According to PBE+D3, a freestanding sheet of bismuth trichloride has an EA of 4.48 eV. According to PBE+D3(BJ), rhombohedral BiSb₃S₂Te₄ in R3m (biaxially strained by -1.2% in the (001) plane) has a calculated band gap of 0.00 eV. According to DFT (PBE), B2 NiMn in Pm3̄m (biaxially strained by +1% in the (001) plane) has a volume per atom of 12.5 Å³ per atom. In experiments on unstrained NiMn (Pm-3m), the volume is 13.23 Å³/atom (diffraction). At the DFT (PBEsol) level, GeSi3O8 in C2/m (+2% biaxial strain in the (100) plane, other dimensions held) shows a mean nearest-neighbour distance of 1.804 Å, a shortest center-to-vertex distance in the O coordination polyhedron of 1.787 Å and a longest O–neighbour distance in the first coordination sphere of 1.925 Å. According to DFT (PBE), MnGeN2 in P3m1 (-2% biaxial strain in the (0001) plane) (remark: not the ground state; doubtful) has a net magnetic moment μ of 0.55 μ_B/atom. According to PET-OMat-S (machine-learned potential), rhombohedral LiTaN₂ (lithium tantalum nitride) in R3̄m (remark: without LO-TO splitting) has a maximum zone-center phonon frequency (no LO-TO splitting) of 740 1/cm. According to DFT (LDA), Hf2ZrVTe8 in P-3m1 has a density of states within about 0.4 eV of the Fermi energy of 0.487 states/eV per atom, a spin polarisation near the Fermi level of 28.65 % and a maximum local spin moment of 1.263 μB. At the DFT (r2SCAN) level, monoclinic CdMnSiO₅ in C2/c shows a net magnetic moment μ of 0.37 μ_B/atom. At the DFT (LDA) level, rhombohedral Ta-W-Ni-Cu compound TaWNi₃Cu in R3m shows a density of states within about 0.2 eV of the Fermi energy of 1.212 states/eV per atom. At the DFT (PBEsol) level, monoclinic ZrWMo₂N₄ (zirconium tungsten molybdenum nitride) in P2/m shows a density of states within about 0.2 eV of the Fermi energy of 0.441 states/eV per atom. According to HSE06@PBE, Bi2WO6 in Cmce has a calculated band gap of 1.99 eV. According to DFT (PBE), monoclinic calcium metavanadate in C2/m (external pressure of 6 GPa) has a CBM effective mass of 1.81 m_e. According to DFT (PBE), orthorhombic CsScHf₂O₆ (cesium scandium hafnium oxide) in Amm2 (remark: doubtful) has a CBM effective mass of 1.69 m_e. According to DFT (PBEsol), orthorhombic Fe-Pt-Ni compound Fe₃PtNi₈ in Pmmm (biaxially strained by -1.5% in the (001) plane) has a lattice constant a of 3.489 Å, a b-axis length of 3.492 Å, a unit-cell parameter c of 10.74 Å, a density of 10.56 g/cm^3, a mean nearest-neighbour distance of 2.463 Å and a shortest center-to-vertex distance in the Pt coordination polyhedron of 2.468 Å. At the DFT (PBEsol) level, tetragonal lead titanium oxide in P4mm (biaxially strained by -1% in the (110) plane) shows an out-of-plane strain ε_⊥ for the (110) orientation of 0.563 %. At the DFT (LDA) level, α-SnSe in Pnma (+2.4% biaxial strain in the (100) plane) shows a m_h* (harmonic average over directions) of 0.290 m_e, an E_strained − E_unstrained of 7.818 meV/atom and a mean biaxial stress (tension positive) of 1.905 GPa. Measurements on unstrained SnSe (orthorhombic, distorted NaCl, Pnma) find a hole mass of 0.15 m_e.